Calculated properties

## Ba3As2S7 (C2/c)
r²SCAN+rVV10 results
average volume per atom: 28.4 Å³ per atom

## monoclinic Ba6RhF (C2/m)
r²SCAN+rVV10 results
average volume per atom: 45.3 Å³ per atom

## tetragonal PdPtAuAl (P4mm)
r²SCAN results
average volume per atom: 15.2 Å³ per atom

## ZnInGa (C2/m)
r²SCAN results
average volume per atom: 19.9 Å³ per atom

## RbCuPaSe3 (Cmcm)
r²SCAN+rVV10 results
average volume per atom: 27.7 Å³ per atom

## rhombohedral Ba2Pb(AsO4)2 (R-3m)
r²SCAN results
average volume per atom: 15.4 Å³ per atom

## monoclinic TlCdAsTe3 (P21/m)
r²SCAN+rVV10 results
average volume per atom: 31.2 Å³ per atom

## V5FeRu6 (Cmmm)
r²SCAN results
average volume per atom: 13.4 Å³ per atom

## monoclinic Cu2Al5 (C2/c)
r²SCAN results
average volume per atom: 15.2 Å³ per atom

## tetragonal Nb4Ru5Al (P4/mmm)
r²SCAN results
average volume per atom: 15.3 Å³ per atom

## monoclinic Tl8HgO4 (C2/m)
r²SCAN+rVV10 results
average volume per atom: 26.3 Å³ per atom

## UPt2Si2 (C2/m)
r²SCAN results
average volume per atom: 17.4 Å³ per atom
observed: UPt2Si2 (P4/nmm): volume = 17.07 Å³/atom (diffraction)

## monoclinic Ba2Au6InGe (C2/m)
r²SCAN results
average volume per atom: 25.9 Å³ per atom

## monoclinic C15H11FO (Cc)
r²SCAN+rVV10 results
average volume per atom: 9.3 Å³ per atom

## tetragonal GdCo2B2 (I4/mmm)
r²SCAN results
average volume per atom: 12.0 Å³ per atom

## monoclinic Ni3Ir (C2/m)
r²SCAN results
average volume per atom: 11.7 Å³ per atom